{"compound": "monoclinic SrAgSbS3", "space_group": "P21/m", "method": "r2SCAN meta-GGA", "pressure coefficient of the band gap dE_g/dP [meV/GPa]": 115, "calculated bandgap volume deformation potential αV [eV]": -3.72, "calculated direct-gap volume deformation potential aV [eV]": -4.35, "bulk modulus (K) [GPa]": 32.5}
{"compound": "monoclinic K2Pt(CN)4Cl2", "space_group": "P21/c", "method": "r2SCAN meta-GGA", "pressure coefficient of the band gap dE_g/dP [meV/GPa]": -65.5, "calculated bandgap volume deformation potential αV [eV]": 0.85, "calculated direct-gap volume deformation potential aV [eV]": 0.85, "bulk modulus (K) [GPa]": 12.9}
{"compound": "monoclinic PbAl2Si2O8", "space_group": "C2/c", "observed": "bulk modulus = 76.4 GPa (monoclinic feldspar, single crystal, 300 K, single-crystal XRD in diamond-anvil cell)", "method": "r2SCAN meta-GGA", "pressure coefficient of the band gap dE_g/dP [meV/GPa]": 66.3, "calculated bandgap volume deformation potential αV [eV]": -4.93, "calculated direct-gap volume deformation potential aV [eV]": -4.87, "bulk modulus (K) [GPa]": 74.4}
{"compound": "Zn2MnTeO6", "space_group": "C2/c", "method": "r2SCAN+U", "pressure coefficient of the band gap dE_g/dP [meV/GPa]": 8.5, "calculated bandgap volume deformation potential αV [eV]": -1.24, "calculated direct-gap volume deformation potential aV [eV]": -1.15, "logarithmic volume derivative of the magnetic moment": 0.07, "bulk modulus (K) [GPa]": 146}